DFT results

At the PBEsol level, NaGaO2 in I-42d, #122 ((100) plane strained biaxially by -2%) shows a computed band gap of 2.80 eV.
According to LDA, CaWO4 in I41/a, #88 ([110]–[001] shear strain: +3.38%) has a computed band gap of 4.03 eV.
At the HSE06 level, CsMg4P3 in P4/mmm, #123 (with the lattice vectors of CsMg4As3) shows a computed band gap of 2.10 eV.
At the M06-SX level, V3Mo in Fm-3m, #225 shows a computed band gap of 0.00 eV.
According to HSE06, TiRu2P2 in I4/mmm has a computed band gap of 0.00 eV.
At the MN12-SX level, Ca3In2O6 in I4/mmm (at 6 GPa) (remark: doubtful: the run may have ended in a false, metastable or unconverged electronic or spin state) shows a computed band gap of 1.73 eV.
According to BEEF-vdW, YRuSi in P4/nmm, #129 has a computed band gap of 0.00 eV.
According to MS-B86bl, Hf3FeAl4 in P4/mmm, #123 has a computed band gap of 0.00 eV.
According to MS0, BAl2P3 in Immm has a computed band gap of 0.00 eV.
As measured, Zn0.75Cd0.25S (alloy, P63mc) has a band gap of 3.2 eV (film, optical absorption). According to HSE06, ordered Zn0.75Cd0.25S in P-43m, #215 has a computed band gap of 2.79 eV.
According to PBEsol+DMFT, MgHfNi2 in Immm, #71 has a computed band gap of 0.00 eV.
According to HISS, LaRh2Ge2 in I4/mmm, #139 has a computed band gap of 0.00 eV.
According to HSE06, SnGe2S6 in C2/c (on the lattice of SnGe2Se6) has a computed band gap of 2.65 eV.
At the r²SCAN level, CsKTeBr4I2 in I-4m2, #119 shows a computed band gap of 1.72 eV.
In experiments on unstrained ZnSe (wurtzite, P63mc), the band gap is 2.8 eV. At the HSEsol level, wurtzite ZnSe in P63mc, #186 (uniaxially strained by +3% along [1-100]) shows a computed band gap of 2.19 eV.
At the HSE06 level, SnGe7C2 in I-4m2 (+1% biaxial strain in the (100) plane) shows a computed band gap of 0.00 eV.